Calculations on In₂NSb [R3m] with PBEsol yield a V/N of 23.5 Å^3/atom.
With PBEsol, we obtain for SrAl₂Ge₂ [P-3m1] a ρ_calc of 4.201 g/cm3, a mean nearest-neighbor separation of 2.671 Å, a lattice constant a of 4.214 Å, a unit cell dimension c of 7.371 Å and an average distance from the Ge site to its 4 nearest neighbors of 2.570 Å. In experiments on it, a = 4.225, c = 7.448 Å (trigonal CaAl2Si2-type, 300 K, powder X-ray diffraction).
Calculations on scheelite-type calcium molybdenum oxide [I4₁/a] with PET-OMAD-S (machine-learned potential) (remark: without LO-TO splitting) yield a highest Γ-point phonon frequency of 862 cm-1. Experimentally, it has a highest zone-centre phonon of 877 cm⁻¹ (Raman spectroscopy).
Calculations on ordered Ge₀.₂₅Si₀.₇₅ [Fmm2] (uniaxial [100] strain of -1%) with RPBE yield a ΔE vs. the undeformed cell of 1.115 meV atom⁻¹ and a uniaxial normal stress (compression negative) of -1.527 GPa.
Calculations on wurtzite ZnTe [P63mc] with HSE06+D3(BJ) yield a theoretical band gap of 2.29 eV. As measured, ZnTe (P63mc) has a band gap of 2.3 eV (nanostructure, micro-photoluminescence of single nanowires at room temperature).
With PET-MAD-S 1.6 (machine-learned potential), we obtain for MgBe₂N₂ [P-3m1] an isotropic average of the lattice thermal conductivity tensor at 300 K of 37.04 W m⁻¹ K⁻¹, a κL perpendicular to c at 300 K of 42.65 W m⁻¹ K⁻¹, a c-axis lattice thermal conductivity at 300 K of 25.80 W m⁻¹ K⁻¹ and an isotropic average of the lattice thermal conductivity tensor at 300 K in the absence of isotopic disorder of 38.89 W m⁻¹ K⁻¹.
With PBE0@PBE, we obtain for PbFCl-type lanthanum sulfofluoride (under biaxial strain of +1.5% in the (001) plane) a theoretical band gap of 3.30 eV. Experimentally, unstrained LaSF (P4/nmm) has a band gap of 2.71 eV (powder, diffuse reflectance).
With PBEsol, we obtain for InAl2P2As [I-4m2] (+3% biaxial strain in the (001) plane) a ΔE vs. the undeformed cell of 12.77 meV atom⁻¹ and an average of the two in-plane principal stresses (tension taken as positive) of 2.914 GPa.
With PET-OMAD-S (machine-learned potential), we obtain for TiMoN [I-4m2] an E_form of -0.98 eV atom⁻¹.
With PBE0, we obtain for YPtP [F-43m] a theoretical minimum direct energy gap of 0.858 eV.
With MACE-MPA-0 (machine-learned potential), we obtain for AlB2N2P [P3m1] a second-order elastic constant C44 of 89.95 GPa, a Poisson's ratio νH in the Hill approximation of 0.340, a speed of sound (longitudinal, polycrystalline) of 9.954 km/s, an isotropic aggregate VS of 4.903 km/s and a Debye temperature from elastic constants of 770.1 K.
Calculations on Al2AsSb [P-4m2] (-1% biaxial strain in the (001) plane) with PBEsol+SOC yield a min. optical phonon freq. at Γ (imag. as negative) of 71.73 cm-1.